Formula & Space group & System & measured & Method & Remark & Result \\
\hline
GeSiO4 & Cmmm & -1% uniaxial strain along [100] & - & rigid-ion Morse (force field) & - & strain energy 0.984 meV/atom; σ (uniaxial, tension positive) -3.610 GPa \\
hexagonal tantalum carbide & P6$_3$/mmc & - & TaC (Fm-3m): volume = 11.04 Å³/atom (diffraction) & MACE-MPA-0 (machine-learned potential) & - & volume per atom 13.1 Å^3/atom \\
tetragonal Ca$_2$Au$_2$Pb & P4/mbm & -1% uniaxial strain along [110] & - & PBE & - & near-Fermi-level density of states (DOS, window half-width ≈ 0.2 eV) 0.402 states/eV per atom; σ (uniaxial, tension positive) -0.636 GPa \\
tetragonal lanthanum dicarbide & - & - & - & rev-vdW-DF2 & - & near-Fermi-level density of states (DOS, window half-width ≈ 0.2 eV) 0.328 states/eV per atom; mean magnitude of the group velocity on the Fermi surface 7.501 10⁵ m/s \\
orthorhombic HfZrCr$_2$N$_4$ & Pmm2 & - & - & MACE-MPA-0 (machine-learned potential) & - & formation energy from the elements -0.90 eV atom⁻¹ \\
PtNi3GeSi3 & Pm & - & - & PET-OMat-S (machine-learned potential) & - & incompressibility 157 GPa \\
GaSb & R-3m & - & - & PBEsol & - & volume per atom 22.9 Å^3/atom \\
tetragonal Ba$_2$ZrHfO$_6$ & P4/mmm & on the lattice of Pb2ZrHfO6 & - & PBE & doubtful & harmonic average of the effective mass of holes over crystal directions 1.191 m₀ \\
rhombohedral silicon carbide & R-3m & - & SiC (phase not stated): bulk modulus = 226.5 GPa (ceramic, hot-pressed with AlN sintering aid, ultrasonic) & PBE & - & incompressibility 192 GPa \\
hexagonal MnAgP & P-62m & - & - & r2SCAN & not the ground state & net spin moment 1.60 μ_B/atom \\
rhombohedral CdMgSn$_2$O$_6$ & R3 & +2.4% biaxial strain in the (11-20) plane, other dimensions held & - & PBE & - & harmonic average of the effective mass of holes over crystal directions 2.485 m₀; strain energy 12.19 meV/atom; average in-plane stress (tensile positive) 6.121 GPa \\
trigonal CdZnO$_2$ & P3m1 & +2.25% biaxial strain in the (0001) plane & - & HSE06 & - & calculated E$_g$^dir 1.484 eV \\
tetragonal silver aluminate & P4/mmm & - & AgAlO2 (P63/mmc): volume = 11.09 Å³/atom (diffraction) & PBE+D3(BJ) & - & volume per atom 12.2 Å^3/atom \\
trigonal Au$_3$Cu$_3$In$_2$Sn & P3m1 & - & - & SevenNet-0 (machine-learned potential) & doubtful: it relaxed to a cell whose proportions differ from the given one's by over 8% & formation energy from the elements -0.01 eV atom⁻¹ \\
rhombohedral InAlO$_3$ & R3 & +1.5% biaxial strain in the (0001) plane & - & MACE-MPA-0 (machine-learned potential) & - & strain energy 6.646 meV/atom; average in-plane stress (tensile positive) 6.220 GPa \\
NiO & R-3m & +5.4% shear strain between [1-100] and [0001] & - & PBE & - & net spin moment 0.00 μ_B/atom \\